WZ InAs / DFT (PBEsol) / unit-cell parameter a 4.300 Å / c-axis length 7.061 Å / density ρ 5.574 g/cc / mean distance to the closest neighbouring atom 2.636 Å / average bond length from In to its 4 closest atoms 2.638 Å; vs measured: a = 4.274 Å (wurtzite); InAs (F-43m): density = 5.68 g/cm³ (300 K)
ordered In$_{0.5}$Al$_{0.5}$N (Pmn2$_1$), (100) face, slab thickness = 9.9 Å / DFT (PBEsol) / electron affinity (EA) 4.25 eV
CaCo2As2 (I4/mmm), Ge substituting for As, 25% Ge / DFT (PBEsol) (remark: doubtful: the average over energy may be far from the value at the Fermi level itself, and can even change the other way) / spin polarization near the Fermi level 11.97 %
Pd$_3$P$_2$S$_8$ (P-3m1), 2D slab, 1L / PBE+D3(BJ) / mean distance to the closest neighbouring atom 2.117 Å / thickness t measured between outermost atomic centres 8.778 Å / unit-cell parameter a 6.769 Å
NaPF$_6$ (Fm-3m), (001) face, slab thickness = 7.8 Å / DFT (PBEsol) / electron affinity (EA) 2.32 eV
TiNbGe$_4$ (F222), (110) face, slab thickness = 6.5 Å / DFT (r2SCAN) / vacuum work function 4.50 eV
CSi$_9$ (I-4m2), Si-site Mg (site 1 of 5), 1 out of 45 / PET-OMAD-S (machine-learned potential) / energy of substitution 0.27 eV
ZnCdNi$_4$O$_8$ (F-43m) / DFT (PBEsol) / volume per atom 10.2 A^3/atom
2H-SiC, (10-10) face, d$_{slab}$ = 5.3 Å, hydrogen termination / HSE06@PBE / IP 5.68 eV
ordered Sn$_{0.5}$Ge$_{0.5}$ (P3m1), Ge-site P (site 1 of 3), 1 out of 12 / DFT (PBE) / D(E) averaged from about 0.4 eV below to about 0.4 eV above E$_F$ 0.195 states/eV per atom
Fe$_2$AsI, As-site Te in a sheet, dopant: Te, 25% / DFT (PBE) / thickness t measured between outermost atomic centres 3.868 Å / mean distance between the dopant and its 4 nearest neighbours 2.622 Å / per-atom area change ΔA/A$_0$ 1.973 %
zincblende GaAs, (110) face, slab thickness = 8.1 Å / DFT (PBEsol) / IP 4.97 eV; vs measured: ionisation energy = 5.4 eV (single crystal, (110) face, cleaved surface, photoelectric yield spectra)
HfTe$_2$ (Fd-3m), (001) face, slab thickness = 14.1 Å / DFT (r2SCAN) / electron affinity (EA) 5.08 eV
PtGa, (110)-oriented film, ca. 10 Å thick, outermost gallium exchanged for magnesium / DFT (PBEsol) / D(E) averaged from about 0.2 eV below to about 0.2 eV above E$_F$ 0.367 states/eV per atom
TaC, (001)-oriented film, ca. 11 Å thick, outermost tantalum exchanged for vanadium / DFT (PBEsol) / mean distance to the closest neighbouring atom 2.095 Å / thickness t measured between outermost atomic centres 8.759 Å / substituent–host NN distance in the slab 1.970 Å
LaIrSi$_3$ (I4mm) / DFT (PBEsol) / D(E) averaged from about 0.4 eV below to about 0.4 eV above E$_F$ 0.320 states/eV per atom
Ti$_4$AlC$_2$As (P-6m2), neutral Al antisite on the As site, 32-atom simulation cell, with respect to the elemental phases / DFT (r2SCAN) / formation energy E$_f$ 1.20 eV
rocksalt HfN / MS2 / volume per atom 11.3 A^3/atom; vs measured: volume = 11.53 Å³/atom (diffraction)
ordered Ta$_{0.5}$Nb$_{0.5}$S$_2$ (P-3m1) / PBE+D3(BJ) / unit-cell parameter a 3.324 Å / c-axis length 23.05 Å
α-Sc / MACE-MPA-0 (machine-learned potential) / volume per atom 24.3 A^3/atom; vs measured: volume = 25.00 Å³/atom (diffraction)
WHfS$_2$Te$_2$ (P-6m2), Te-site Bi, 1 out of 8 / DFT (LDA) / D(E) averaged from about 0.4 eV below to about 0.4 eV above E$_F$ 0.474 states/eV per atom
ordered Nb$_{0.25}$Ta$_{0.75}$Se$_2$ (C2/m) / DFT (r2SCAN) / D(E) averaged from about 0.4 eV below to about 0.4 eV above E$_F$ 0.582 states/eV per atom
V$_2$STe$_2$ (P-6m2) / DFT (PBEsol) / unit-cell parameter a 3.756 Å / c-axis length 8.705 Å / density ρ 6.076 g/cc / mean distance to the closest neighbouring atom 2.488 Å / minimum nearest-neighbour distance 2.168 Å
Ge2SiC3 (Cm), (010) surface, 6.4 Å film / DFT (LDA) / calculated lowest direct bandgap 0.659 eV
Ga3Al2P2As3 (Imm2) / DFT (PBE) / calculated bandgap 1.23 eV
Ti2VC3 (Immm), (001) surface, 13.5 Å film / DFT (LDA) / calculated bandgap 0.00 eV
Si2GeC (P-4m2) / DFT (LDA) / volume per atom 14.5 A^3/atom
TiNiSi2 (Pmn21), (100) surface, 3.8 Å film / vdW-DF2 (remark: doubtful: it includes the strain energy of another functional's geometry) / E$_{surf}$ 1.06 J m-2
LaAl$_2$Ge$_2$ (P-3m1) / DFT (LDA) (remark: doubtful: it includes the strain energy of another functional's geometry) / formation energy from the elements -0.49 eV atom⁻¹
EuB$_6$ (Pm-3m) / PBE+D3(BJ)+U / maximum atom-resolved spin moment 6.683 μB
alpha-PbO2-type SnO2 (Pbcn), (001) surface, 7.9 Å film / DFT (LDA) / E$_{surf}$ 1.86 J m-2
ordered W$_{0.5}$Mo$_{0.5}$Se$_2$ (Pmma), 2D slab, 1L / HSE06@PBE / IP 5.32 eV